DFT results

r2SCAN+D3(BJ)-ATM gives a neutral Se vacancy (VSe) (site 1 of 3) in a sheet of ZrHfSSe₃ (48-atom cell) (remark: doubtful: the moment doesn't fit the electron count, so bands are partly filled on this k-mesh) a net spin magnetization integrated over the cell of 1.008 Bohr magnetons and a largest atomic spin magnetic moment of 0.068 Bohr magnetons.
HSE12 predicts that AlCaSiH (112̄0) in P3m1 (8.2 Å film) has a calculated bandgap energy of 1.23 eV.
r2SCAN meta-GGA gives PtCoZr₄ (110) in P4/mcc (9.1 Å film) a specific surface energy of 1.71 J m⁻².
r2SCAN meta-GGA predicts that InAl3BAs5 in R3m has a formation enthalpy of -0.30 eV atom⁻¹.
r2SCAN+D3(BJ) gives Cl substituting for S in HfSSe in P-1 (1 in 12) (remark: doubtful) an energy of substitution of -0.03 eV.
r2SCAN meta-GGA predicts that cubic quadruple perovskite Mn₇LaO₁₂ has a DOS within ~0.4 eV of EF of 0.155 states/eV per atom, a spin polarization near EF of 99.87 % and a largest atomic spin magnetic moment of 3.602 Bohr magnetons. Measurements on Mn7LaO12 (C2/m) find an ordered moment of 3.86 μB (for Mn, the largest, on the A-site manganese, at 1.5 K, by neutron diffraction, on a powder).
HSE06 hybrid DFT gives ordered Mg₀.₂₅Zn₀.₇₅O (100) in I4/mmm (8.5 Å film) a VBM depth below vacuum of 5.64 eV.
r2SCAN meta-GGA gives a Hf atom occupying a La lattice site (HfLa) (8-fold site) in CuLa₄O₇ in C2/m (1 in 12) (remark: doubtful: two programs disagree under PBEsol) an energy of substitution of 0.11 eV.
r2SCAN meta-GGA predicts that AlWMo₃Nb in Cm has a calculated bandgap energy of 0.00 eV.
LC-ωPBE gives a Na atom occupying a Mg lattice site (NaMg) in karrooite (Ti₂MgO₅) in Cmcm (1 in 6) (remark: doubtful) a calculated maximum bandgap in the neighbourhood of the Fermi energy of 5.689 eV and a calculated HOMO-LUMO energy gap ΔEHL of 5.689 eV. Experimentally, undoped Ti2MgO5 (pseudobrookite, Cmcm) has a band gap of 3.4 eV.
GFN1-xTB (tight binding) predicts that AlB₃PAs₃ in Pm has a DOS within ~0.4 eV of EF of 0.012 states/eV per atom.
r2SCAN meta-GGA gives Zn₂AuTi (110) in F4̄3m (4.4 Å film) a specific surface energy of 1.27 J m⁻².